DFT results

6H-Ba₃FeRu₂O₉ by r²SCAN => total magnetic moment per atom 0.00 μ_B/atom
Ni₃S₈ (space group R3̄) by r2SCAN+rVV10 => ρ_calc 4.10 g/cm3, E_compound − E_competing phases 46 meV per atom, cohesive energy 3.91 eV/atom, electronic density of states at the Fermi level N(E_F) 0.32 per eV per atom
Zn₂GaO₂N (space group Cmc2₁) by r2SCAN+rVV10 => cell volume per atom 11.7 A^3/atom
Ba₇PbBi₂O₂(001) surface (space group I4/mmm) by r²SCAN => IP 2.40 eV
SrLa3MgAlO8 (space group Amm2) by r²SCAN => ρ_calc 6.17 g/cm3, E_compound − E_competing phases 5 meV per atom, cohesive energy 6.43 eV/atom
hexagonal Laves phase TiFe₂(101̄0) surface by r²SCAN => meta-GGA (r2SCAN) adsorption energy for *O -3.077 eV
TiGeO4 (space group Cmmm) by a calculation of effective masses (r2SCAN on HSE06's structure, without spin-orbit coupling) => average effective mass of holes 1.71 m₀, m_h* along the lightest direction 1.38 m₀, effective hole mass m_h* along the direction of largest mass 2.39 m₀, m*_DOS,h 1.73 m₀, vertical energy spacing from the valence band edge to the next band below 0.67 eV, minimum VB1–VB2 splitting over states near the VBM 0.63 eV
Ni₂Co₃O₈ (space group Imm2), neutral missing oxygen atom, in the oxygen-rich limit by r²SCAN => E_f 1.98 eV
ThNi₂Si₂ (space group I4/mmm), neutral missing nickel atom by r²SCAN => change in total cell magnetization due to one vacancy 0.00 μ_B
CaPd₂Al₃(101̄0) surface (space group P6/mmm) by r²SCAN => surface energy per unit area 1.20 J m-2
Gd₃B₂N₄ (space group Immm), neutral missing nitrogen atom by r²SCAN => change in total cell magnetization due to one vacancy 0.06 μ_B
Li3PaS4 (space group P2/c), P on S's site by the study of a defect (r2SCAN, along one configuration coordinate) => HR factor of the defect 14.5, width of the acceptor-related luminescence band at room temperature 0.41 eV
orthorhombic silicon diarsenide (space group Pbam), nitrogen at an interstitial site by the study of a defect in DD-RSH-CAM (with r2SCAN+rVV10's lattice and size correction) => donor ionisation energy E_C − E_D calculated with DD-RSH-CAM 1.52 eV, defect acceptor level above the VBM (DD-RSH-CAM) 0.92 eV, DD-RSH-CAM depth of the defect's deepest level from the nearer band edge 0.67 eV
SmCoGe (space group Pnma) by r²SCAN => cell volume per atom 18.5 A^3/atom
Ti₂Co₁₂P₇ (space group P6̄) by r²SCAN => ρ_calc 7.29 g/cm3, E_compound − E_competing phases -5 meV per atom, cohesive energy 4.93 eV/atom, electronic density of states at the Fermi level N(E_F) 0.40 per eV per atom
tungsten violet oxide (W₁₈O₄₉) (space group P2/m) by r²SCAN => ΔH_f -2.30 eV/atom; vs observed: formation enthalpy = -13800 kJ/mol (monoclinic)
W₃B₂(001) surface (space group Fddd), slab: large by RPBE => energy of oxygen adsorption with the revised Perdew–Burke–Ernzerhof (RPBE) functional -0.97 eV
Mg5In3 (space group Fmmm) by r2SCAN+rVV10 => modulus of rigidity (G) 23 GPa, Young's modulus E 59 GPa
BaSiN2 (space group Cmce) by r²SCAN => total magnetic moment per atom 0.00 μ_B/atom
Ta₃Al (space group Pm3̄n) by r²SCAN => ΔH_f -0.15 eV/atom; vs observed: Ta3Al (phase not stated): formation enthalpy = -37.2 kJ/mol (298 K, Knudsen effusion mass spectrometry)
Lu2V2O7 (space group C2/m) by r2SCAN+rVV10 => ⟨γ⟩_Wulff 1.20 J m-2, relative area of the most exposed facet family in the Wulff construction 24 %, flatness of the crystal's equilibrium form 1.01, elongation of the Wulff shape 1.253, particle sphericity from the Wulff construction 0.92, formation energy ΔE_f for a 5 nm crystallite -3.112 eV/atom
Li₂SnS₃ (space group C2/c) by r2SCAN+rVV10 => cell volume per atom 18.0 A^3/atom; vs observed: volume = 18.06 Å³/atom (296 K, diffraction)
IrBe₁₅Sn₁₆As₃₂ (space group P1) by r²SCAN => computed bandgap 0.00 eV
Sc₈C₄N (space group C2/m) by r²SCAN => ΔH_f -0.82 eV/atom